Bi2Se3O10 (C2/c), Sb_Bi, 1 out of 4 | DFT-HSE06 | lattice constant a: 16.36 Å | lattice constant b: 7.703 Å | lattice constant c: 8.137 Å | mean distance from the doped site to its 7 nearest neighbours: 2.503 Å | change in volume per atom: 0.465 %
Ag2Zn3Al2 (C2/m) | DFT-r2SCAN | lattice constant a: 8.633 Å | lattice constant b: 3.875 Å | lattice constant c: 6.568 Å
Ga6AlP4As3 (Imm2), Si_P (site 2 of 4), 1 out of 8 | DFT-r2SCAN | lattice constant a: 3.918 Å | lattice constant b: 3.919 Å | lattice constant c: 39.12 Å | mean distance from the doped site to its 4 nearest neighbours: 2.391 Å | change in volume per atom: 0.641 %
SrRu2GeP (I4mm) | DFT-r2SCAN | lattice constant a: 4.167 Å | lattice constant c: 10.63 Å
half-Heusler HfIrSb | DFT-r2SCAN | lattice constant a: 6.300 Å
ZrTe, 2D form | DFT-r2SCAN | lattice constant a: 3.795 Å | height between the outermost atoms: 4.303 Å
Fe4Al3Ge (P4/mmm), Zn_Al (site 2 of 2), 1 out of 12 | DFT-PBEsol | lattice constant a: 2.846 Å | lattice constant c: 11.34 Å | mean distance from the doped site to its 8 nearest neighbours: 2.481 Å | change in volume per atom: 0.122 %
B20 RuGe (P213), Br_Ge, 1 out of 16 | DFT-r2SCAN | lattice constant a: 4.885 Å | mean distance from the doped site to its 13 nearest neighbours: 2.897 Å | change in volume per atom: 1.912 %
Ca2AuCu3Ge4 (P-4m2), In_Au, 1 out of 4 | DFT-r2SCAN | lattice constant a: 4.162 Å | lattice constant c: 10.46 Å | mean distance from the doped site to its 4 nearest neighbours: 2.648 Å | change in volume per atom: 0.684 %
MgZn3O4 (Pmc21), N_O (site 1 of 4), with 6.25% nitrogen | DFT-r2SCAN | lattice constant a: 3.228 Å | lattice constant b: 11.29 Å | lattice constant c: 5.215 Å | mean distance from the doped site to its 4 nearest neighbours: 2.001 Å | change in volume per atom: 0.639 %
RaFeTeO6 (P312) | DFT-r2SCAN | lattice constant a: 5.106 Å | lattice constant c: 5.982 Å
Nb3Al2C (P4132), Cr_Nb, with 8.33% chromium | DFT-r2SCAN | lattice constant a: 7.065 Å | mean distance from the doped site to its 2 nearest neighbours: 2.107 Å | change in volume per atom: -1.269 %
Sc2AsTe (R-3m) | DFT-r2SCAN | lattice constant a: 3.982 Å | lattice constant c: 20.04 Å
TiCoPtCu (Pmmm), Li_Cu, 1 out of 8 | DFT-PBEsol | lattice constant a: 3.494 Å | lattice constant b: 3.710 Å | lattice constant c: 3.914 Å | mean distance from the doped site to its 12 nearest neighbours: 2.625 Å | change in volume per atom: -0.088 %
MgCd4SeTe4 (Cm) | DFT-HSE06 | lattice constant a: 15.14 Å | lattice constant b: 4.572 Å | lattice constant c: 11.18 Å | density: 5.246 g/cm³ | mean distance to the nearest neighbour: 2.754 Å | β of the conventional cell: 119.6 °
rhombohedral Sb (R-3m) | DFT-r2SCAN | lattice constant a: 4.342 Å | lattice constant c: 11.61 Å [measured: a = 4.31, c = 11.279 Å (powder, 298 K)]